{"formula": "hcp calcium", "xc": "DFT-PBEsol", "volume per atom [A^3/atom]": 40.7, "experiment": "Ca (Fm-3m): volume 43.34 Å³/atom (diffraction)"}
{"formula": "VPdS2", "sg": "P-6m2", "case": "(11-20) surface, 7.7 Å film", "xc": "r2SCAN+SOC", "calculated band gap [eV]": 0.00}